Simulation summary

| Formula | Space group | Functional | Result | measured |
|---|---|---|---|---|
| CdBeS2 | I-42d, No. 122 | Boltzmann equation in r2SCAN | share of the lattice thermal conductivity that is tunnelling between modes at 300 K by the Boltzmann equation in r2SCAN 1.48 %; ratio of the best direction's lattice thermal conductivity to the worst's at 300 K by the Boltzmann equation in r2SCAN 1.34; lattice thermal conductivity in its worst direction at 300 K by the Boltzmann equation in r2SCAN 7.29 W/(m K); mean width of the phonons, as a share of their frequency, at 300 K by the Boltzmann equation in r2SCAN 1.20 %; mean lattice thermal conductivity at 300 K by the Boltzmann equation in r2SCAN 8.93 W/(m K) | - |
| Sr3SiO5 | P4/ncc | Boltzmann equation in r2SCAN | share of the lattice thermal conductivity that is tunnelling between modes at 300 K by the Boltzmann equation in r2SCAN 28.22 %; ratio of the lattice thermal conductivity in r2SCAN at 300 K in the best direction to that in the worst 1.25; lattice thermal conductivity in r2SCAN at 300 K in the worst direction 1.54 W/(m K); mean width of the phonons, as a share of their frequency, in r2SCAN at 300 K 3.3 %; mean lattice thermal conductivity at 300 K by the Boltzmann equation in r2SCAN 1.80 W/(m K) | - |
| CuGa2AsS2 | I-4m2, No. 119 | Boltzmann equation in r2SCAN+rVV10 | share of the lattice thermal conductivity that is tunnelling between modes at 300 K by the Boltzmann equation in r2SCAN 1.00 %; ratio of the best direction's lattice thermal conductivity to the worst's at 300 K by the Boltzmann equation in r2SCAN 1.50; lattice thermal conductivity in its worst direction at 300 K by the Boltzmann equation in r2SCAN 8.64 W/(m K); mean width of the phonons, as a share of their frequency, at 300 K by the Boltzmann equation in r2SCAN 1.56 %; mean lattice thermal conductivity in r2SCAN with dispersion forces at 300 K 11.5 W/(m K) | - |
| MgScAlO4 | R3m, No. 160 | Boltzmann equation in r2SCAN | share of the lattice thermal conductivity that is tunnelling between modes at 300 K by the Boltzmann equation in r2SCAN 1.47 %; ratio of the best direction's lattice thermal conductivity to the worst's at 300 K by the Boltzmann equation in r2SCAN 1.44; lattice thermal conductivity in its worst direction at 300 K by the Boltzmann equation in r2SCAN 18.04 W/(m K); mean width of the phonons, as a share of their frequency, at 300 K by the Boltzmann equation in r2SCAN 1.43 %; mean lattice thermal conductivity in r2SCAN at 300 K 23.31 W/(m K) | MgScAlO4 (R-3m): thermal conductivity = 6.2 W/(m K) (295 K, dc heated bar) |
| BaGe2O5 | Cmce, No. 64 | Boltzmann equation in r2SCAN | share of the lattice thermal conductivity that is tunnelling between modes at 300 K by the Boltzmann equation in r2SCAN 6.81 %; ratio of the best direction's lattice thermal conductivity to the worst's at 300 K by the Boltzmann equation in r2SCAN 2.72; lattice thermal conductivity in its worst direction at 300 K by the Boltzmann equation in r2SCAN 2.40 W/(m K); mean width of the phonons, as a share of their frequency, at 300 K by the Boltzmann equation in r2SCAN 1.73 %; mean lattice thermal conductivity in r2SCAN at 300 K 4.72 W/(m K) | - |
| ZrGe2O6 | P-31m | Boltzmann equation in r2SCAN+rVV10 | share of the lattice thermal conductivity that is tunnelling between modes at 300 K by the Boltzmann equation in r2SCAN 2.27 %; ratio of the best direction's lattice thermal conductivity to the worst's at 300 K by the Boltzmann equation in r2SCAN 1.11; lattice thermal conductivity in its worst direction at 300 K by the Boltzmann equation in r2SCAN 17.27 W/(m K); mean width of the phonons, as a share of their frequency, at 300 K by the Boltzmann equation in r2SCAN 1.14 %; mean lattice thermal conductivity at 300 K by the Boltzmann equation in r2SCAN 18.53 W/(m K); mean lattice thermal conductivity in r2SCAN with dispersion forces at 300 K in grains of 20 nm 6.716 W/(m K) | - |
| SrGa2Sb2 | P2/m | Boltzmann equation in r2SCAN | share of the lattice thermal conductivity that is tunnelling between modes at 300 K by the Boltzmann equation in r2SCAN 6.29 %; ratio of the best direction's lattice thermal conductivity to the worst's at 300 K by the Boltzmann equation in r2SCAN 1.49; lattice thermal conductivity in its worst direction at 300 K by the Boltzmann equation in r2SCAN 3.00 W/(m K); mean width of the phonons, as a share of their frequency, at 300 K by the Boltzmann equation in r2SCAN 1.46 %; mean lattice thermal conductivity at 300 K by the Boltzmann equation in r2SCAN 3.82 W/(m K) | - |
| delafossite AgAlO2 | R-3m, No. 166 | Boltzmann equation in r2SCAN | share of the lattice thermal conductivity that is tunnelling between modes at 300 K by the Boltzmann equation in r2SCAN 0.41 %; ratio of the best direction's lattice thermal conductivity to the worst's at 300 K by the Boltzmann equation in r2SCAN 1.23; lattice thermal conductivity in its worst direction at 300 K by the Boltzmann equation in r2SCAN 37.76 W/(m K); mean width of the phonons, as a share of their frequency, at 300 K by the Boltzmann equation in r2SCAN 0.86 %; mean lattice thermal conductivity in r2SCAN at 300 K 43.4 W/(m K) | - |
| AgIn2SbTe2 | I-4m2, No. 119 | Boltzmann equation in r2SCAN+rVV10 | share of the lattice thermal conductivity that is tunnelling between modes at 300 K by the Boltzmann equation in r2SCAN 3.79 %; ratio of the best direction's lattice thermal conductivity to the worst's at 300 K by the Boltzmann equation in r2SCAN 1.61; lattice thermal conductivity in its worst direction at 300 K by the Boltzmann equation in r2SCAN 1.55 W/(m K); mean width of the phonons, as a share of their frequency, at 300 K by the Boltzmann equation in r2SCAN 3.63 %; mean lattice thermal conductivity at 300 K by the Boltzmann equation in r2SCAN 2.19 W/(m K) | - |
| AgZnGaTe3 | Cm, No. 8 | Boltzmann equation in r2SCAN | share of the lattice thermal conductivity that is tunnelling between modes at 300 K by the Boltzmann equation in r2SCAN 2.10 %; ratio of the best direction's lattice thermal conductivity to the worst's at 300 K by the Boltzmann equation in r2SCAN 1.30; lattice thermal conductivity in its worst direction at 300 K by the Boltzmann equation in r2SCAN 2.68 W/(m K); mean width of the phonons, as a share of their frequency, at 300 K by the Boltzmann equation in r2SCAN 2.08 %; mean lattice thermal conductivity in r2SCAN at 300 K 3 W/(m K) | - |
| Sr2La2O5 | Cmce, No. 64 | Boltzmann equation in r2SCAN | share of the lattice thermal conductivity that is tunnelling between modes at 300 K by the Boltzmann equation in r2SCAN 25.07 %; ratio of the best direction's lattice thermal conductivity to the worst's at 300 K by the Boltzmann equation in r2SCAN 1.22; lattice thermal conductivity in its worst direction at 300 K by the Boltzmann equation in r2SCAN 1.88 W/(m K); mean width of the phonons, as a share of their frequency, in r2SCAN at 300 K 4.7 %; mean lattice thermal conductivity at 300 K by the Boltzmann equation in r2SCAN 2.15 W/(m K) | - |
| scheelite-type SmAsO4 | - | Boltzmann equation in r2SCAN | share of the lattice thermal conductivity that is tunnelling between modes at 300 K by the Boltzmann equation in r2SCAN 2.45 %; ratio of the best direction's lattice thermal conductivity to the worst's at 300 K by the Boltzmann equation in r2SCAN 1.39; lattice thermal conductivity in its worst direction at 300 K by the Boltzmann equation in r2SCAN 7.09 W/(m K); mean width of the phonons, as a share of their frequency, at 300 K by the Boltzmann equation in r2SCAN 1.13 %; mean lattice thermal conductivity in r2SCAN at 300 K 8.96 W/(m K) | - |
| NaScTe2 | R-3m, No. 166 | Boltzmann equation in r2SCAN | share of the lattice thermal conductivity that is tunnelling between modes at 300 K by the Boltzmann equation in r2SCAN 3.20 %; ratio of the best direction's lattice thermal conductivity to the worst's at 300 K by the Boltzmann equation in r2SCAN 2.36; lattice thermal conductivity in its worst direction at 300 K by the Boltzmann equation in r2SCAN 1.41 W/(m K); mean width of the phonons, as a share of their frequency, at 300 K by the Boltzmann equation in r2SCAN 3.01 %; mean lattice thermal conductivity in r2SCAN at 300 K 2.68 W/(m K) | - |
| InGaAl2O6 | C2/c | Boltzmann equation in r2SCAN | share of the lattice thermal conductivity that is tunnelling between modes at 300 K by the Boltzmann equation in r2SCAN 8.20 %; ratio of the best direction's lattice thermal conductivity to the worst's at 300 K by the Boltzmann equation in r2SCAN 1.43; lattice thermal conductivity in its worst direction at 300 K by the Boltzmann equation in r2SCAN 5.40 W/(m K); mean width of the phonons, as a share of their frequency, at 300 K by the Boltzmann equation in r2SCAN 2.38 %; mean lattice thermal conductivity at 300 K by the Boltzmann equation in r2SCAN 6.31 W/(m K); mean lattice thermal conductivity in r2SCAN at 300 K in grains of 20 nm 2.7 W/(m K) | - |
| Ba2Hf7O16 | R-3, No. 148 | Boltzmann equation in r2SCAN | share of the lattice thermal conductivity that is tunnelling between modes at 300 K by the Boltzmann equation in r2SCAN 14.00 %; ratio of the best direction's lattice thermal conductivity to the worst's at 300 K by the Boltzmann equation in r2SCAN 1.56; lattice thermal conductivity in its worst direction at 300 K by the Boltzmann equation in r2SCAN 3.93 W/(m K); mean width of the phonons, as a share of their frequency, at 300 K by the Boltzmann equation in r2SCAN 2.70 %; mean lattice thermal conductivity in r2SCAN at 300 K 4.67 W/(m K) | - |
| wurtz-kesterite Li2ZnSnSe4 | - | Boltzmann equation in r2SCAN | share of the lattice thermal conductivity that is tunnelling between modes at 300 K by the Boltzmann equation in r2SCAN 1.93 %; ratio of the best direction's lattice thermal conductivity to the worst's at 300 K by the Boltzmann equation in r2SCAN 1.25; lattice thermal conductivity in its worst direction at 300 K by the Boltzmann equation in r2SCAN 4.46 W/(m K); mean width of the phonons, as a share of their frequency, in r2SCAN at 300 K 1.4 %; mean lattice thermal conductivity at 300 K by the Boltzmann equation in r2SCAN 4.97 W/(m K) | - |
| Na2Bi4O7 | C2/c, No. 15 | Boltzmann equation in r2SCAN | share of the lattice thermal conductivity that is tunnelling between modes at 300 K by the Boltzmann equation in r2SCAN 25.82 %; ratio of the best direction's lattice thermal conductivity to the worst's at 300 K by the Boltzmann equation in r2SCAN 1.86; lattice thermal conductivity in its worst direction at 300 K by the Boltzmann equation in r2SCAN 0.82 W/(m K); mean width of the phonons, as a share of their frequency, at 300 K by the Boltzmann equation in r2SCAN 4.75 %; mean lattice thermal conductivity in r2SCAN at 300 K 1.16 W/(m K) | - |
| La2B4O9 | P-1 | Boltzmann equation in r2SCAN | share of the lattice thermal conductivity that is tunnelling between modes at 300 K by the Boltzmann equation in r2SCAN 5.63 %; ratio of the best direction's lattice thermal conductivity to the worst's at 300 K by the Boltzmann equation in r2SCAN 1.52; lattice thermal conductivity in its worst direction at 300 K by the Boltzmann equation in r2SCAN 4.42 W/(m K); mean width of the phonons, as a share of their frequency, at 300 K by the Boltzmann equation in r2SCAN 1.28 %; mean lattice thermal conductivity at 300 K by the Boltzmann equation in r2SCAN 5.64 W/(m K); mean lattice thermal conductivity in r2SCAN at 300 K in grains of 20 nm 2.06 W/(m K) | - |
| LaSiH | Cmcm | Boltzmann equation in r2SCAN | share of the lattice thermal conductivity that is tunnelling between modes at 300 K by the Boltzmann equation in r2SCAN 0.45 %; mean width of the phonons, as a share of their frequency, at 300 K by the Boltzmann equation in r2SCAN 0.76 % | - |
| ZnInPS | R3m | Boltzmann equation in r2SCAN | share of the lattice thermal conductivity that is tunnelling between modes at 300 K by the Boltzmann equation in r2SCAN 0.55 %; ratio of the best direction's lattice thermal conductivity to the worst's at 300 K by the Boltzmann equation in r2SCAN 1.22; lattice thermal conductivity in its worst direction at 300 K by the Boltzmann equation in r2SCAN 12.29 W/(m K); mean width of the phonons, as a share of their frequency, at 300 K by the Boltzmann equation in r2SCAN 2.02 %; mean lattice thermal conductivity in r2SCAN at 300 K 13.2 W/(m K) | - |
| BaBe2P2 | I4/mmm, No. 139 | Boltzmann equation in r2SCAN+rVV10 | share of the lattice thermal conductivity that is tunnelling between modes at 300 K by the Boltzmann equation in r2SCAN 2.00 %; ratio of the best direction's lattice thermal conductivity to the worst's at 300 K by the Boltzmann equation in r2SCAN 1.61; lattice thermal conductivity in its worst direction at 300 K by the Boltzmann equation in r2SCAN 6.33 W/(m K); mean width of the phonons, as a share of their frequency, at 300 K by the Boltzmann equation in r2SCAN 1.40 %; mean lattice thermal conductivity in r2SCAN with dispersion forces at 300 K 8.91 W/(m K) | - |
| Sr2HfO4 | P4_2/ncm, No. 138 | Boltzmann equation in r2SCAN | share of the lattice thermal conductivity that is tunnelling between modes at 300 K by the Boltzmann equation in r2SCAN 27.50 %; ratio of the best direction's lattice thermal conductivity to the worst's at 300 K by the Boltzmann equation in r2SCAN 1.80; lattice thermal conductivity in its worst direction at 300 K by the Boltzmann equation in r2SCAN 1.53 W/(m K); mean width of the phonons, as a share of their frequency, at 300 K by the Boltzmann equation in r2SCAN 4.76 %; mean lattice thermal conductivity in r2SCAN at 300 K 2.35 W/(m K) | - |
| α-Zn3(PO4)2 | C2/c | Boltzmann equation in r2SCAN | share of the lattice thermal conductivity that is tunnelling between modes at 300 K by the Boltzmann equation in r2SCAN 13.79 %; ratio of the best direction's lattice thermal conductivity to the worst's at 300 K by the Boltzmann equation in r2SCAN 1.59; lattice thermal conductivity in its worst direction at 300 K by the Boltzmann equation in r2SCAN 1.61 W/(m K); mean width of the phonons, as a share of their frequency, at 300 K by the Boltzmann equation in r2SCAN 2.93 %; mean lattice thermal conductivity in r2SCAN at 300 K 2.22 W/(m K) | - |
| ordered AgGaSe1.5S0.5 | C2, No. 5 | Boltzmann equation in r2SCAN | share of the lattice thermal conductivity that is tunnelling between modes at 300 K by the Boltzmann equation in r2SCAN 21.72 %; ratio of the best direction's lattice thermal conductivity to the worst's at 300 K by the Boltzmann equation in r2SCAN 1.35; lattice thermal conductivity in its worst direction at 300 K by the Boltzmann equation in r2SCAN 0.48 W/(m K); mean width of the phonons, as a share of their frequency, at 300 K by the Boltzmann equation in r2SCAN 5.16 %; mean lattice thermal conductivity at 300 K by the Boltzmann equation in r2SCAN 0.58 W/(m K) | - |